DFT results

Q: What does PET-MAD-S 1.6 (machine-learned potential) give for PRbZn (P-6m2)?
A: The G_H is 29.05 GPa, the E_Hill is 70.56 GPa, the single-crystal elastic constant C11 is 114.0 GPa, the single-crystal elastic constant C12 is 26.99 GPa, the single-crystal elastic constant C13 is 11.48 GPa and the single-crystal elastic constant C33 is 63.00 GPa.

Q: What does PET-OMAD-S (machine-learned potential) give for Te2Tl (C2/m)?
A: The G_H is 7.07 GPa, the E_Hill is 18.60 GPa, the ν_VRH is 0.315, the polycrystalline longitudinal elastic wave velocity v_l is 1.849 km s⁻¹, the S-wave velocity of the polycrystalline material is 0.962 km s⁻¹ and the elastic-constant Debye temperature T_D is 99.63 K.

Q: What does EAM (force field) give for Mo4Ta3 (I4/mmm)?
A: The G_H is 92.52 GPa, the E_Hill is 244.1 GPa, the single-crystal elastic constant C11 is 330.9 GPa, the single-crystal elastic constant C12 is 171.4 GPa, the single-crystal elastic constant C13 is 170.3 GPa and the single-crystal elastic constant C33 is 337.7 GPa.

Task: estimate the rev-vdW-DF2 result for 1T-HfSe2.
Answer: G_H 25.11 GPa, E_Hill 60.71 GPa, relative total energy (Pnma phase taken as zero) -200.8 meV per atom and ν_VRH 0.209

Task: estimate the SevenNet-0 (machine-learned potential) result for VNi5 (Cmmm).
Answer: G_H 63.79 GPa, E_Hill 172.5 GPa, ν_VRH 0.352, polycrystalline longitudinal elastic wave velocity v_l 5.671 km s⁻¹, S-wave velocity of the polycrystalline material 2.709 km s⁻¹ and elastic-constant Debye temperature T_D 408.3 K

Q: What does PET-OMat-S (machine-learned potential) give for AgAu15Sn4 (P4/mmm) (lattice fixed to that of Pd15AgSn4)?
A: The G_H is 23.38 GPa, the E_Hill is 67.96 GPa, the single-crystal elastic constant C11 is 269.3 GPa, the single-crystal elastic constant C12 is 229.4 GPa, the single-crystal elastic constant C13 is 232.9 GPa and the single-crystal elastic constant C33 is 262.2 GPa.

Task: estimate the PET-OMat-S (machine-learned potential) result for Ag5In4Ni (C2/m).
Answer: G_H 14.34 GPa, E_Hill 40.04 GPa, ν_VRH 0.396, polycrystalline longitudinal elastic wave velocity v_l 3.176 km s⁻¹, S-wave velocity of the polycrystalline material 1.319 km s⁻¹ and elastic-constant Debye temperature T_D 160.3 K

Q: What does PET-OMat-S (machine-learned potential) give for WB (I41/amd) (on the lattice of MnB)?
A: The G_H is 387.8 GPa, the E_Hill is 1007 GPa, the single-crystal elastic constant C11 is 1164 GPa, the single-crystal elastic constant C12 is 667.2 GPa, the single-crystal elastic constant C13 is 595.1 GPa and the single-crystal elastic constant C33 is 1490 GPa.
Experiment gives unstrained WB (β, orthorhombic Bf CrB-type, Cmcm) a Young's modulus of 608 GPa.

Task: estimate the CHGNet 0.3.0 (machine-learned potential) result for hcp Ni (P6_3/mmc).
Answer: G_H 79.48 GPa, E_Hill 213.2 GPa, E − E_fcc 3.04 meV per atom, ν_VRH 0.341, polycrystalline longitudinal elastic wave velocity v_l 6.027 km s⁻¹ and S-wave velocity of the polycrystalline material 2.959 km s⁻¹
When Ni (Fm-3m) is measured, the Young's modulus is 207 GPa, the longitudinal speed of sound is 5.6 km/s (approximate) and the transverse speed of sound is 3 km/s (polycrystal, 295 K). When Ni (fcc, Fm-3m) is measured, the shear modulus is 79 GPa (polycrystal) and the Poisson's ratio is 0.3 (298 K).

Q: What does PET-MAD-S 1.6 (machine-learned potential) give for AsCo4O4P3 (Cm)?
A: The G_H is 92.05 GPa, the E_Hill is 231.4 GPa, the ν_VRH is 0.257, the polycrystalline longitudinal elastic wave velocity v_l is 6.872 km s⁻¹, the S-wave velocity of the polycrystalline material is 3.930 km s⁻¹ and the elastic-constant Debye temperature T_D is 587.1 K.

Q: What does SevenNet-0+D3(BJ) (machine-learned potential) give for Zn2AlNSe2 (Cmc21)?
A: The G_H is 30.60 GPa, the E_Hill is 81.77 GPa, the ν_VRH is 0.336, the polycrystalline longitudinal elastic wave velocity v_l is 4.950 km s⁻¹, the S-wave velocity of the polycrystalline material is 2.459 km s⁻¹ and the elastic-constant Debye temperature T_D is 313.3 K.

Task: estimate the EAM (force field) result for Mo7Ni (P2/m).
Answer: G_H 109.4 GPa, E_Hill 282.4 GPa, ν_VRH 0.291, polycrystalline longitudinal elastic wave velocity v_l 6.118 km s⁻¹, S-wave velocity of the polycrystalline material 3.323 km s⁻¹ and elastic-constant Debye temperature T_D 444.6 K

Q: What does SOGGA give for In2S3 (P2_1/m)?
A: The G_H is 16.57 GPa, the E_Hill is 43.54 GPa, the ν_VRH is 0.314, the polycrystalline longitudinal elastic wave velocity v_l is 3.582 km s⁻¹ and the S-wave velocity of the polycrystalline material is 1.867 km s⁻¹.

Q: What does PET-OMAD-S (machine-learned potential) give for Al2BiSb (P-4m2) (lattice fixed to that of Ga2SbBi)?
A: The G_H is 25.80 GPa, the E_Hill is 66.23 GPa, the single-crystal elastic constant C11 is 92.06 GPa, the single-crystal elastic constant C12 is 22.04 GPa, the single-crystal elastic constant C13 is 39.16 GPa and the single-crystal elastic constant C33 is 73.53 GPa.

Task: estimate the EAM (force field) result for Pd3Pt2Fe3 (R-3m) (remark: not the ground state).
Answer: G_H 25.14 GPa, E_Hill 72.31 GPa, single-crystal elastic constant C11 264.3 GPa, single-crystal elastic constant C12 179.0 GPa, single-crystal elastic constant C13 143.4 GPa and single-crystal elastic constant C33 290.9 GPa

Task: estimate the PET-OMat-S (machine-learned potential) result for Ag2HgBr2I2 (P1).
Answer: G_H 4.64 GPa, E_Hill 12.11 GPa, ν_VRH 0.306, polycrystalline longitudinal elastic wave velocity v_l 1.770 km s⁻¹, S-wave velocity of the polycrystalline material 0.936 km s⁻¹ and elastic-constant Debye temperature T_D 93.31 K

Q: What does PET-OMat-S (machine-learned potential) give for Ag2As2AuK3 (P2_1/m)?
A: The G_H is 8.52 GPa, the E_Hill is 22.59 GPa, the highest Γ-point phonon frequency of the simulation cell is 224.4 cm⁻¹, the total energy with respect to the C2/m-ordered phase is 3.752 meV per atom, the ν_VRH is 0.326 and the polycrystalline longitudinal elastic wave velocity v_l is 2.603 km s⁻¹.

Q: What does SevenNet-0 (machine-learned potential) give for AsB2KO6 (R-3) (lattice fixed to that of KB2SbO6)?
A: The G_H is 32.69 GPa, the E_Hill is 76.87 GPa, the single-crystal elastic constant C11 is 172.5 GPa, the single-crystal elastic constant C12 is 15.32 GPa, the single-crystal elastic constant C13 is 11.41 GPa and the single-crystal elastic constant C33 is 32.96 GPa.

Q: What does PET-MAD-S 1.6 (machine-learned potential) give for C2Mo3N2Nb (R-3m)?
A: The G_H is 47.40 GPa, the E_Hill is 134.0 GPa, the single-crystal elastic constant C11 is 349.7 GPa, the single-crystal elastic constant C12 is 183.6 GPa, the single-crystal elastic constant C13 is 222.7 GPa and the single-crystal elastic constant C33 is 377.9 GPa.

Task: estimate the r2SCAN result for Al4P3Bi (I-42m).
Answer: G_H 44.38 GPa, E_Hill 111.6 GPa, single-crystal elastic constant C11 117.5 GPa, single-crystal elastic constant C12 55.76 GPa and single-crystal elastic constant C13 56.47 GPa

Q: What does PET-OMat-S (machine-learned potential) give for Al3Ir4Ti (P4/mmm)?
A: The G_H is 110.7 GPa, the E_Hill is 285.4 GPa, the single-crystal elastic constant C11 is 438.8 GPa, the single-crystal elastic constant C12 is 81.68 GPa, the single-crystal elastic constant C13 is 169.5 GPa and the single-crystal elastic constant C33 is 311.7 GPa.

Task: estimate the PET-OMat-S (machine-learned potential) result for CrMoV2 (P4/mmm) (lattice fixed to that of V2CrMn).
Answer: G_H 78.21 GPa, E_Hill 218.1 GPa, single-crystal elastic constant C11 439.8 GPa, single-crystal elastic constant C12 328.3 GPa, single-crystal elastic constant C13 257.4 GPa and single-crystal elastic constant C33 534.4 GPa

Task: estimate the MACE-MPA-0 (machine-learned potential) result for La3N5O2Ta2 (I4/mmm).
Answer: G_H 83.85 GPa, E_Hill 218.1 GPa, single-crystal elastic constant C11 319.4 GPa, single-crystal elastic constant C12 110.8 GPa, single-crystal elastic constant C13 123.6 GPa and single-crystal elastic constant C33 288.0 GPa

Q: What does PET-OMat-S (machine-learned potential) give for Ag5Mg4Ta (P4/mmm)?
A: The G_H is 26.86 GPa, the E_Hill is 71.96 GPa, the single-crystal elastic constant C11 is 106.3 GPa, the single-crystal elastic constant C12 is 49.53 GPa, the single-crystal elastic constant C13 is 70.83 GPa and the single-crystal elastic constant C33 is 79.09 GPa.